With r2SCAN meta-GGA, we obtain for ordered PuAs0.75P0.25 in No. 221 ((001) plane strained biaxially by +1.5%) (remark: doubtful: the cells may be in different spin or electronic states, so their differences needn't come from the stated change) a magnetic moment of 2.5 μB/atom.

With DFT (PBEsol), we obtain for Zr2Ti2Fe2As3 in No. 44 a magnetic moment of 0.3 μB/atom.

Calculations on FePtNi14 in No. 38 ((100) plane strained biaxially by -0.75%) with HISS yield a magnetic moment of 0.9 μB/atom.

With r2SCAN meta-GGA, we obtain for CrAu6In in No. 123 (alternating spin-up and spin-down (100) planes) a magnetic moment of 0.0 μB/atom.

Calculations on LaFe4Al8 in No. 139 ((001) plane strained biaxially by -0.75%) with r²SCAN+rVV10 yield a magnetic moment of 0.6 μB/atom.

With HSE06 hybrid DFT, we obtain for Pb3ZrTiRuO9 in No. 38 a magnetic moment of 0.1 μB/atom.

With DFT-LDA, we obtain for CrGeF4 in No. 15 (pressurized to 3 GPa) a magnetic moment of 0.7 μB/atom.

With DFT (PBEsol), we obtain for CrNi3Al2 in Cmmm (on the lattice of CrRu3Al2) a magnetic moment of 0.6 μB/atom.

With DFT (PBEsol), we obtain for inverse Heusler Mn2CoGe in No. 216 ([110] axis strained uniaxially by +2.4%) (remark: doubtful) a magnetic moment of 0.8 μB/atom. As measured, unstrained Mn2CoGe (F-43m) has a saturation moment per atom of 0.7475 μB (polycrystal, 5 K, SQUID).

With r2SCAN meta-GGA, we obtain for CrRh2Sn in No. 225 a magnetic moment of 1.0 μB/atom.

With TM, we obtain for MnAuSe4 in No. 10 (two-up, one-down spin sequence) a magnetic moment of 0.1 μB/atom.

With EV93, we obtain for Co3PtCu in No. 160 a magnetic moment of 1.1 μB/atom.

Calculations on PtCoAl in No. 12 with r2SCAN meta-GGA yield a magnetic moment of 0.5 μB/atom.

Calculations on Fe2Mn3Pd4 in No. 12 with r2SCAN meta-GGA (remark: not the ground state) yield a magnetic moment of 2.2 μB/atom.

Calculations on Ru2Co2Ag in No. 107 with r2SCAN meta-GGA (remark: doubtful) yield a magnetic moment of 0.9 μB/atom.

Calculations on CuAs2O4 in No. 135 with r2SCAN meta-GGA yield a magnetic moment of 0.1 μB/atom. Experiment gives it a net moment of 0.15 μB/atom (at 1.85 K, by SQUID magnetometry, on randomly oriented crystals).